DFT results

Task: estimate the MEAM (force field) result for YPd (space group Cmcm) (-2.4% uniaxial strain along [010]).
Answer: strain energy 7.965 meV per atom and uniaxial normal stress (compression negative) -4.973 GPa

Q: What does PBEsol give for PtAl4Si (space group R-3m)?
A: The elastic stiffness coefficient c33 is 182.0 GPa, the elastic stiffness coefficient c44 is 49.60 GPa, the directionally averaged bare plasma frequency is 6.025 eV, the Drude plasma frequency for light polarized in the basal plane is 6.800 eV, the ħω_p,c is 4.055 eV and the product of resistivity and electron mean free path, averaged over directions is 12.40 10⁻¹⁶ Ω m².

Task: estimate the HSE06@PBE result for cubic perovskite CsHgF3 (-3.6% (111) biaxial strain, out-of-plane dimension fixed).
Answer: calculated minimum direct energy gap 5.354 eV

Q: What does PET-OMat-S+D3(BJ) (machine-learned potential) give for trigonal SrMg5Bi4 (space group P-3m1)?
A: The elastic stiffness coefficient c44 is 20.94 GPa, the VRH Poisson's ratio is 0.308, the polycrystalline longitudinal sound velocity is 3.246 km s⁻¹, the vt (polycrystal) is 1.711 km s⁻¹ and the Debye temperature from elastic constants is 184.9 K.

Q: What does r2SCAN give for monoclinic Y6CN2O3 (space group C2/m)?
A: The N–neighbour distance averaged over the 6 closest atoms is 2.413 Å and the C–neighbour distance averaged over the 6 closest atoms is 2.416 Å.

Task: estimate the r2SCAN result for TiAu4 (space group I4/m) (-0.75% uniaxial strain along [100]).
Answer: electronic density of states near the Fermi level (within about 0.2 eV) 0.647 states/eV per atom, strain energy 0.263 meV per atom and uniaxial normal stress (compression negative) -0.608 GPa

Task: estimate the r2SCAN result for tetragonal Mn3Co4Pb (space group I4/mmm).
Answer: volume 12.7 A^3/atom

Task: estimate the PBEsol result for Hf4RhZn (space group P4/mmm).
Answer: electronic density of states near the Fermi level (within about 0.2 eV) 0.633 states/eV per atom, arithmetic mean of the Voigt and Reuss shear moduli 60.58 GPa, Young's modulus (Voigt–Reuss–Hill average) 158.2 GPa, elastic stiffness coefficient c11 210.6 GPa, elastic stiffness coefficient c12 105.2 GPa and elastic stiffness coefficient c13 109.0 GPa

Q: What does PET-OMAD-S (machine-learned potential) give for rhombohedral CaCu2Al (space group R-3m)?
A: The frequency of the lowest Γ-point optical mode (negative values denote imaginary frequencies) is 105.4 cm⁻¹.

Q: What does HSEsol give for triclinic Cd3As2O8 (space group P-1)?
A: The average electron effective mass is 0.33 m0.

Q: What does HSE06 give for ErZnAsO (space group R-3m)?
A: The largest local magnetic moment (spin contribution) is 2.966 μB.

Q: What does PBEsol give for AuCuIn4 (space group P4/mmm) (+1% biaxial strain in the (110) plane, other dimensions held)?
A: The electronic density of states near the Fermi level (within about 0.2 eV) is 0.342 states/eV per atom, the strain energy is 2.088 meV per atom and the mean in-plane stress σ∥ (positive = tensile) is 1.554 GPa.

Q: What does PBEsol give for hcp Cd (remark: doubtful: it relaxed to a cell whose proportions differ from the given one's by over 8%)?
A: The frequency of the lowest Γ-point optical mode (negative values denote imaginary frequencies) is 42.99 cm⁻¹, the phonon contribution to the basal-plane electrical resistivity at 300 K is 8.513 μΩ cm, the ρph(300 K) along c is 7.776 μΩ cm, the λ is 0.471 and the average distance an electron travels between collisions at 300 K is 14.09 nm.
In experiments on it, the resistivity is 6.8 μΩ cm (in the basal plane, 298 K), the resistivity is 7.79 μΩ cm (single crystal, along c, at normal temperature) and the electron–phonon coupling constant is 0.38 (hcp).

Task: estimate the PBEsol result for V4IrAu (space group P4/mmm).
Answer: E_form -0.12 eV per atom

Q: What does SevenNet-l3i5 (machine-learned potential) give for tetragonal MgCdSn2Sb4 (space group I-4)?
A: The arithmetic mean of the Voigt and Reuss shear moduli is 8.91 GPa, the Young's modulus (Voigt–Reuss–Hill average) is 24.80 GPa, the elastic stiffness coefficient c11 is 46.80 GPa, the elastic stiffness coefficient c12 is 34.00 GPa, the elastic stiffness coefficient c13 is 33.25 GPa and the elastic stiffness coefficient c33 is 47.05 GPa.

Q: What does PBE0 give for SiS2 (space group P21/c)?
A: The calculated band gap is 4.83 eV.

Q: What does LDA give for MgZr3Pt2AgAl2 (space group Amm2)?
A: The electronic density of states near the Fermi level (within about 0.2 eV) is 0.419 states/eV per atom.

Task: estimate the optB88-vdW result for SnSeTe (space group P-3m1).
Answer: frequency of the lowest Γ-point optical mode (negative values denote imaginary frequencies) 34.10 cm⁻¹

Task: estimate the MACE-MPA-0 (machine-learned potential) result for trigonal Ti3Ta3C2N4 (space group P3m1).
Answer: arithmetic mean of the Voigt and Reuss shear moduli 79.13 GPa, Young's modulus (Voigt–Reuss–Hill average) 217.8 GPa, elastic stiffness coefficient c11 450.4 GPa, elastic stiffness coefficient c12 228.2 GPa, elastic stiffness coefficient c13 218.3 GPa and elastic stiffness coefficient c33 419.8 GPa

Q: What does PET-OMat-S (machine-learned potential) give for orthorhombic W3Rh (space group Immm)?
A: The frequency of the lowest Γ-point optical mode (negative values denote imaginary frequencies) is 71.90 cm⁻¹.

Task: estimate the r2SCAN result for PdV (space group Pm-3m).
Answer: magnetic moment per atom 1.35 μ_B/atom

Task: estimate the PET-OMAD-S (machine-learned potential) result for ScSn2TaO6 (space group Amm2).
Answer: bulk modulus K 113 GPa

Task: estimate the SevenNet-l3i5+D3(BJ) (machine-learned potential) result for monoclinic TeSe2 (space group C2) (uniaxially strained by +1.6% along [010]) (remark: doubtful: it relaxed to a cell whose proportions differ from the given one's by over 8%).
Answer: strain energy 4.712 meV per atom and uniaxial normal stress (compression negative) 0.188 GPa

Task: estimate the mBEEF result for tetragonal LaFeGe3 (space group I4mm).
Answer: electronic density of states near the Fermi level (within about 0.2 eV) 0.457 states/eV per atom

Task: estimate the r2SCAN result for rhombohedral SiGe (space group R3) (external pressure of 5 GPa).
Answer: volume 18.5 A^3/atom

Task: estimate the PBEsol result for orthorhombic BaPtAlSn2 (space group Imm2) (keeping the BaPtInSn2 lattice).
Answer: frequency of the lowest Γ-point optical mode (negative values denote imaginary frequencies) 49.44 cm⁻¹

Task: estimate the r2SCAN result for tetragonal Mg2Cd3Te5 (space group I-4m2).
Answer: calculated band gap 1.81 eV
Experiment gives Cd0.6Mg0.4Te (alloy, F-43m) a band gap of 2.35 eV (film, 5 K).

Q: What does PBEsol give for trigonal In7Sn2 (space group P-31m) (under biaxial strain of +0.8% in the (11-20) plane)?
A: The strain energy is 0.623 meV per atom and the mean in-plane stress σ∥ (positive = tensile) is 0.597 GPa.

Q: What does PBEsol+SOC give for rhombohedral LaFeO3 (under biaxial strain of -2.4% in the (0001) plane)?
A: The magnetic moment per atom is 0.65 μ_B/atom.
When unstrained LaFeO3 (orthorhombic perovskite, Pnma) is measured, the saturation moment per atom is 0.0088 μB (single crystal, in a saturating field, weak ferromagnetic moment of canted antiferromagnet, bulk).

Q: What does HSE12 give for monoclinic Cd3Hg3Se2Te4 (space group Cm)?
A: The calculated band gap is 0.90 eV.

Q: What does PBEsol give for rhombohedral KLaTe2 (space group R-3m)?
A: The volume is 37.6 A^3/atom.
Measurements on it find a volume of 38.36 Å³/atom (diffraction).

Q: What does HISS give for cubic La4O (space group Pm-3m) (under biaxial strain of -2.4% in the (110) plane) (remark: without LO-TO splitting)?
A: The ω_max(Γ) is 266 cm⁻¹.